crystal  space group  system  functional  remark  result  observed
ordered Cd₀.₅Hg₀.₅Se  P4̄m2  -  GGA-PBEsol  -  Debye characteristic temperature from elastic data 159.7 K  -
ZrHfBr₄Cl₄  P2  uniaxial strain ε = +3% along [100]  PBE+D3(BJ)  -  distance from Cl to its farthest first-shell neighbor 2.638 angstrom; mean transverse normal strain -0.647 %  -
Mg6S5Se  P3m1  +1% biaxial strain in the (10-10) plane  LDA  -  calculated band-gap energy 2.24 eV  -
CaF2-type nickel disilicide  -  -1.5% equibiaxial strain in (111)  vdW-DF-C09  -  density of states at the Fermi level 0.294 states/eV per atom; mean Fermi speed 6.447 10⁵ m/s; strain energy Es 4.782 meV/atom; direction-averaged in-plane stress σip (positive for tension) -4.114 GPa  -
WScSiGe  Pmc2₁  -  SevenNet-l3i5 (machine-learned potential)  doubtful: it relaxed to a cell whose proportions differ from the given one's by over 8%  cell volume per atom 16.1 A^3/atom  -
HfZr2TiO8  I-42m  -  GGA-PBEsol  -  hole effective mass (harmonic mean over directions) 1.572 m0  -
In3Ga3As5Sb  Pm  -  SevenNet-0 (machine-learned potential)  -  cell volume per atom 27.7 A^3/atom  -
cadmium fluoride  -  two-dimensional crystal, biaxial in-plane strain ε = +3%  LDA  -  average electron effective mass 0.53 m0  -
AlSc4InN6  C2/m  -  GGA-PBEsol  -  average electron effective mass 0.40 m0  -
zinc silicon nitride  P3m1  +2.4% equibiaxial strain in (0001), other strain components zero  GW (G0W0 from PBE)  -  calculated band-gap energy 1.43 eV  -
Zr₂NbO₆  P3̄m1  +3.6% equibiaxial strain in (0001)  GGA-PBEsol  -  cell volume per atom 10.8 A^3/atom  -
orthorhombic perovskite barium titanate  -  -  GGA-PBE  -  cell volume per atom 13.7 A^3/atom  volume 12.85 Å³/atom (diffraction)
FeMnO₃  R3c  -  GGA-PBEsol  not the ground state  enthalpy of formation -1.45 eV per atom  -
cadmium chloride  P3̄m1  -  LDA  -  enthalpy of formation -1.49 eV per atom  CdCl2 (C19, R-3m): formation enthalpy -391.5 kJ/mol, or -1.353 eV/atom (298.15 K)
Ga₂In₂SSe₃  P3m1  uniaxial strain ε = -1% along [112̄0]  PBE+D3(BJ)  -  unit-cell edge length a 3.845 angstrom; unit-cell parameter c 16.33 angstrom; density ρ 5.101 g/cm3; mean nearest-neighbour distance 2.535 angstrom; minimum first-shell coordination distance d_min of S 2.415 angstrom; distance from S to its farthest first-shell neighbor 2.428 angstrom  -
In₄YN₅  I4/m  -  GGA-PBE  -  density ρ 7.650 g/cm3; mean nearest-neighbour distance 2.307 angstrom; unit-cell edge length a 7.461 angstrom; unit-cell parameter c 4.822 angstrom; ⟨dNN⟩ (In site, 6-fold coordination) 2.369 angstrom  -
zuktamrurite (iron diphosphide)  -  +4.5% equibiaxial strain in (001), other strain components zero  GGA-PBEsol  -  mean nearest-neighbour distance 2.289 angstrom; minimum first-shell coordination distance d_min of Fe 2.289 angstrom; distance from Fe to its farthest first-shell neighbor 2.323 angstrom  -
GaAuCl₄  C2/m  -  PBE+D3(BJ)  -  cell volume per atom 23.6 A^3/atom  -
BiPb  P4/mmm  -  LAK  -  electronic DOS in a window of about ±0.2 eV centered on the Fermi energy 0.507 states/eV per atom; mean Fermi speed 10.90 10⁵ m/s  -
AlGaAsSb  Pmm2  -  GGA-PBE  -  unit-cell edge length a 4.230 angstrom; cell length b 4.238 angstrom; unit-cell parameter c 5.980 angstrom; density ρ 4.545 g/cm3; mean nearest-neighbour distance 2.559 angstrom; minimum first-shell coordination distance d_min of Al 2.521 angstrom  -
Sn2Si3Ge5  C2  -  PW91+SOC  -  hole effective mass (harmonic mean over directions) 0.080 m0  -
BST50  Pmm2  -  SevenNet-0 (machine-learned potential)  -  enthalpy of formation -3.16 eV per atom  -
NbWVO₆  Cm  -  GGA-PBE  -  cell volume per atom 11.8 A^3/atom  -
Sn₂NiFe₉  Cmmm  -  GGA-PBEsol  -  density ρ 8.877 g/cm3; mean nearest-neighbour distance 2.538 angstrom; unit-cell edge length a 5.268 angstrom; cell length b 15.83 angstrom; unit-cell parameter c 3.583 angstrom; ⟨dNN⟩ (Ni site, 12-fold coordination) 2.538 angstrom  -